Simulation summary

Crystal, Symmetry, Theory, Remark, Result, observed
Li2MgSnSe4 (010), Pmn21, r2SCAN+rVV10, -, γ_surf 0.30 J/m², -
Ta6NbPdSe, P4/nmm, rev-vdW-DF2, -, E_form -0.23 eV atom⁻¹, -
KMg2InO4, P2/m, r2SCAN+rVV10, -, E_form -2.38 eV atom⁻¹, -
CaBiO2Cl, P21/m, r2SCAN+rVV10, -, K_0 53 GPa, -
strontium orthogermanate (Sr2GeO4), I4/mmm, r2SCAN+rVV10, -, E_form -2.75 eV atom⁻¹, -
CsMo6S12, P-1, r2SCAN meta-GGA, -, volume 25.9 Å3/atom, -
Ag23PbCdO4(PO4)7, P1, r2SCANh, -, crystallographic density D_x 6.61 g cm⁻³; energy relative to competing phases 30 meV per atom, -
tristrontium magnesium disilicate (Sr3MgSi2O8), C2/c, "r2SCAN+U, scaled to measurement", -, Mn²⁺ emission energy (r2SCAN+U) 1.82 eV, -
HgNb6S14, P1, r2SCAN+rVV10, the magnetic order is undecided, largest site-resolved magnetic moment 0.07 Bohr magnetons; saturation magnetic polarisation J_s 0.00 T; energy of the lowest non-ferromagnetic order relative to the ferromagnetic state 0.0 meV per magnetic atom, -
CoSbSe, Pmn21, r2SCAN+D3, -, G-modulus 80 GPa; Young's modulus (Y) 194 GPa, -
Tl3TaS4, I-43m, r2SCAN meta-GGA, -, volume 29.1 Å3/atom, volume 28.20 Å³/atom (diffraction)
MgAl2SnN4, P-421c, HSE06 hybrid DFT, -, calculated band gap 3.06 eV, -